{"formula": "MnNiZn6", "sg": "I4/mmm", "xc": "r²SCAN", "V/N [Å³/atom]": 13}
{"formula": "HgSiSbAs", "sg": "#24", "xc": "GGA-PBEsol", "V/N [Å³/atom]": 27}
{"formula": "Ga6AlSb6As", "sg": "#160", "case": "at a pressure of 2 GPa", "xc": "PET-MAD-S 1.6 (machine-learned potential)", "V/N [Å³/atom]": 27}
{"formula": "Mn2RuSn", "sg": "F-43m", "case": "spins parallel", "xc": "WC", "V/N [Å³/atom]": 15}
{"formula": "MgCo4In3", "sg": "P4/mmm", "xc": "r²SCAN", "V/N [Å³/atom]": 14}
{"formula": "TiRuFe2", "sg": "#123", "xc": "revTPSS", "remark": "not the ground state; doubtful", "V/N [Å³/atom]": 13}
{"formula": "La4AsPTe2", "sg": "#25", "xc": "GGA-PBEsol", "V/N [Å³/atom]": 30}
{"formula": "CdHgSeTe", "sg": "Pmm2", "xc": "r²SCAN", "V/N [Å³/atom]": 32}
{"formula": "beta-PbO", "sg": "#57", "case": "at a pressure of 1 GPa", "experimental value": "PbO (Pbcm) at ambient pressure: volume = 19.30 Å³/atom (diffraction)", "xc": "HSE06+D3", "V/N [Å³/atom]": 19}
{"formula": "rhombohedral BiAlO3", "sg": "#161", "case": "+1% biaxial strain parallel to (11-20)", "xc": "PET-MAD-S 1.6 (machine-learned potential)", "V/N [Å³/atom]": 11}
{"formula": "Mg2CrTaN4", "sg": "P2/m", "case": "-1.5% uniaxial strain along [100]", "xc": "HSE06", "V/N [Å³/atom]": 10}
{"formula": "Pt3ZrTeSe7", "sg": "#156", "case": "at a pressure of 1.5 GPa", "xc": "GFN1-xTB (tight binding)", "remark": "doubtful: it relaxed to a cell whose proportions differ from the given one's by over 8%", "V/N [Å³/atom]": 20}
{"formula": "CsGaO2", "sg": "#227", "xc": "GGA-PBEsol", "V/N [Å³/atom]": 19}
{"formula": "Cs2ScAgBr6", "sg": "#225", "xc": "r²SCAN", "V/N [Å³/atom]": 33}
{"formula": "TaMo2Se4Te2", "sg": "P3m1", "xc": "r²SCAN+D3(BJ)", "V/N [Å³/atom]": 23}
{"formula": "TiMnRhGe", "sg": "F-43m", "xc": "PET-OMat-S+D3(BJ) (machine-learned potential)", "V/N [Å³/atom]": 13}
{"formula": "Hf6NiBi2", "sg": "#189", "xc": "HSE06", "V/N [Å³/atom]": 21}
{"formula": "Au4Hg3", "sg": "#71", "xc": "HSE06", "remark": "doubtful: it relaxed to a cell whose proportions differ from the given one's by over 8%", "V/N [Å³/atom]": 19}
{"formula": "Sc4Sb3Se", "sg": "#65", "case": "+1% biaxial strain parallel to (001)", "xc": "GGA-PBEsol", "V/N [Å³/atom]": 24}
{"formula": "NbCoPb", "sg": "#189", "xc": "SevenNet-0 (machine-learned potential)", "V/N [Å³/atom]": 17}
{"formula": "Ti5Ru6", "sg": "Immm", "case": "+1% biaxial strain in the (100) plane", "xc": "GGA-PBEsol", "V/N [Å³/atom]": 15}
{"formula": "ordered Mg0.4Hg0.4Zn0.2Te", "sg": "#119", "xc": "GGA-PBEsol", "V/N [Å³/atom]": 33}
{"formula": "K2Au2SnTe4", "sg": "#21", "xc": "r²SCAN", "V/N [Å³/atom]": 33}
{"formula": "NbRu3O8", "sg": "#12", "case": "-1% biaxial strain parallel to (001)", "xc": "SevenNet-l3i5 (machine-learned potential)", "V/N [Å³/atom]": 11}
{"formula": "In3Ga3PSb5", "sg": "#25", "case": "-3.6% biaxial strain parallel to (001)", "xc": "r²SCAN", "V/N [Å³/atom]": 24}
{"formula": "C18H10Cl2O2S2", "sg": "#2", "experimental value": "volume = 11.20 Å³/atom (130 K, diffraction)", "xc": "r²SCAN+rVV10", "V/N [Å³/atom]": 11}
{"formula": "Li2ZnSiS4", "sg": "#82", "xc": "r²SCAN", "V/N [Å³/atom]": 19}
{"formula": "Ag2ZnSi2", "sg": "C2/m", "xc": "HISS", "V/N [Å³/atom]": 18}
{"formula": "Nb3CoNi2Si3", "sg": "#156", "xc": "MACE-MPA-0 (machine-learned potential)", "V/N [Å³/atom]": 15}
{"formula": "ordered Ga0.75Al0.25P0.75As0.25", "sg": "#25", "xc": "GFN1-xTB (tight binding)", "V/N [Å³/atom]": 22}
{"formula": "Hf3Pt5", "sg": "#55", "xc": "HSE06", "V/N [Å³/atom]": 17}
{"formula": "BaAu2Al2", "sg": "P4/nmm", "case": "at 0.5 GPa", "xc": "MS2", "V/N [Å³/atom]": 22}